Q: What does DFT-LDA give for Ge2SeTe (space group P4/mmm)?
A: The bulk modulus K is 63 GPa.
As measured, Ge2SeTe (alloy, R3m) has a bulk modulus of 43 GPa (synchrotron powder XRD in a diamond anvil cell).

Task: estimate the MACE-MPA-0 (machine-learned potential) result for MgBi2HfO6 (space group R3).
Answer: bulk modulus K 96 GPa

Q: What does MACE-MPA-0 (machine-learned potential) give for TaRuIrCo (space group Pmmm)?
A: The bulk modulus K is 298 GPa.

Q: What does DFT (PBE) give for B2 W0.5Mo0.5?
A: The bulk modulus K is 284 GPa.

Q: What does PET-OMat-S (machine-learned potential) give for ZnSiSb2 (space group R3m)?
A: The bulk modulus K is 45 GPa.

Task: estimate the revPBE result for ordered AlAs0.5Sb0.5 (space group P-4m2).
Answer: bulk modulus K 54 GPa

Task: estimate the DFT (PBEsol) result for InAlNSb (space group P3m1).
Answer: bulk modulus K 71 GPa

Task: estimate the BLYP result for BaTaO3 (space group Pm-3m).
Answer: bulk modulus K 166 GPa